DFT results

[rev-vdW-DF2] SnSb2Te4 (#166): lattice constant a = 4.368 Å, lattice constant c = 41.42 Å, density = 6.350 g/cm³, mean distance to the nearest neighbour = 3.086 Å, mean spacing of the layers = 13.81 Å [experiment: a = 4.296, c = 41.542 Å (powder X-ray diffraction at room temperature), density 6.493 g/cm³ (trigonal, calculated from lattice parameters)]
[GGA-PBEsol] scandium sulfide (Sc2S3) (#12), (010) slab, d_slab = 5.5 Å: electron affinity = 3.88 eV
[PET-OMat-S (machine-learned potential)] In2CTe (#160): volume = 25.6 Å³/atom
[PBE+D3(BJ)] W2S3Se (#156), V_{W}[0] center (next to 6 S), 24-site supercell: mean outward shift of the defect site's first shell of neighbours = 0.012 Å, largest shift of a host atom = 0.084 Å
[r²SCAN] Ir-Cu-Al compound IrCuAl4 (#166): density of states within about 0.4 eV of the Fermi level = 0.345 states/eV per atom
[GGA-PBE] SnGe3Si2N8 (#6), Bi_{Ge} center (site 1 of 3), 1/6 substitution: calculated widest gap near the Fermi level = 0.751 eV, calculated gap between filled and empty levels = 0.000 eV
[MS2] purple plague (AuAl2) (#225), (111) slab, d_slab = 13.9 Å: density of states within about 0.2 eV of the Fermi level = 0.422 states/eV per atom
[SevenNet-0+D3(BJ) (machine-learned potential)] spinel CdIn2O4 (#227): volume = 14.2 Å³/atom [experiment: volume 13.75 Å³/atom (diffraction)]
[r²SCAN] zinc tin oxide (Zn2Sn3O8) (#186): lattice constant a = 6.264 Å, lattice constant c = 9.309 Å
[HSE06@PBE] M'-type YTaO4, O_{i}[0] center, 24-site supercell: calculated widest gap near the Fermi level = 5.878 eV, calculated gap between filled and empty levels = 5.878 eV [experiment: YTaO4 (P2/c): optical gap 5.1 eV (at an unstated temperature, from absorption and luminescence, on a powder)]
[PET-OMat-S (machine-learned potential)] Mg2TiGeO6 (#146), Si_{Ti} center, 1/4 substitution: substitution energy = 1.27 eV
[HSE06@PBE] indium gallium phosphide (In2GaP3) (#119), (100) slab, d_slab = 6.1 Å: calculated smallest direct gap = 1.629 eV
[GGA-PBEsol] HfTiTa2Nb2C6 (#156), W_{Hf} center, 1/4 substitution: lattice constant a = 3.139 Å, lattice constant c = 15.34 Å, mean distance from the doped site to its 6 nearest neighbours = 2.215 Å, change in volume per atom = -0.810 %
[GGA-PBE] RbLuOS (#160), (11-20) slab, d_slab = 7.4 Å: ionization potential = 4.23 eV
[GGA-PBE] hexagonal close-packed Ti, (0001) slab, d_slab = 13.9 Å: work function = 4.39 eV [experiment: work function 4.45 eV ((0001) face)]
[GLLB-SC] HfNCl (#59), freestanding sheet, 1L: hole mass (harmonic mean over directions) = 0.405 m_e
[r2SCAN+D3(BJ)-ATM] chalcopyrite CuAlSe2, (110) slab, d_slab = 10.0 Å: ionization potential = 5.48 eV
[GGA-PBEsol] Mn-Fe-Al compound MnFe2Al (#139), Fe_{Mn}[0] center, 32-site supercell: mean outward shift of the defect site's first shell of neighbours = -0.001 Å, largest shift of a host atom = 0.011 Å
[PBE+D3(BJ)] HfZrS4 (C2/m): calculated band gap = 0.72 eV
[GGA-PBE] strontium silicide (SrSi2) (#213), Ge_{Si} center, 1/16 substitution (remark: doubtful: it includes the strain energy of another functional's geometry): substitution energy = -0.06 eV
[GGA-PBE] alpha-cristobalite GeO2 (P41212), Al substituting for Ge, 1 in 8: calculated widest gap near the Fermi level = 3.128 eV, calculated gap between filled and empty levels = 0.121 eV [experiment: undoped GeO2 (rutile, P42/mnm): band gap 4.68 eV]
[HSE06@PBE] tungsten molybdenum telluride (WMoTe4) (#187), V_{Te}[0] center (next to 3 Mo), 24-site supercell: calculated widest gap near the Fermi level = 0.629 eV, calculated gap between filled and empty levels = 0.629 eV
[GGA-PBE] PbSnSTe (#160), (11-20) slab, d_slab = 6.6 Å: surface energy = 0.33 J/m2
[GGA-PBE] FeB-type HfSi (Pnma), (100) surface, 17.0 Å film: calculated band gap = 0.00 eV
[PBEsol+D3(BJ)] aluminum gallium oxide (AlGaO3) (#161), (11-20) slab, d_slab = 7.3 Å: calculated band gap = 2.22 eV [experiment: AlGaO3 (alloy, R-3c): band gap 6.45 eV (film, XPS energy-loss onset)]
[r2SCAN+SOC] Na-Th compound NaTh (#65) (remark: doubtful: the cell and its end members may not have kept one structure): energy of mixing from Th and Na in the Fm-3m structure = 354.2 meV/atom
[MS2] potassium mercury oxide (K2HgO2) (#139), (100) slab, d_slab = 7.8 Å (remark: doubtful: it includes the strain energy of another functional's geometry): surface energy = 0.44 J/m2
[GGA-PBE] cubic Rb2GeF6: lattice constant a = 8.736 Å, density = 3.562 g/cm³, mean distance to the nearest neighbour = 2.120 Å, mean distance from Rb to its 12 nearest neighbours = 3.108 Å
[LDA] B1 HfC, (001) slab, d_slab = 7.0 Å (remark: doubtful: it includes the strain energy of another functional's geometry): surface energy = 2.25 J/m2 [experiment: HfC (phase not stated): mean surface energy 1.825 J/m² (1773 K, multiphase equilibrium)]
[PBE+D3(BJ)] cadmium chloride (CdCl2) (#166), freestanding sheet, 2 monolayers: ionization potential = 7.96 eV
[rev-vdW-DF2] MoSSe (P-6m2), neutral Mo-on-S antisite, 24-atom cell: mean outward shift of the defect site's first shell of neighbours = -0.056 Å, largest shift of a host atom = 0.077 Å
[GGA-PBEsol] LiAgTa2O6 (R3), Cd substituting for Ag, 1 in 4: calculated widest gap near the Fermi level = 2.090 eV, calculated gap between filled and empty levels = 0.000 eV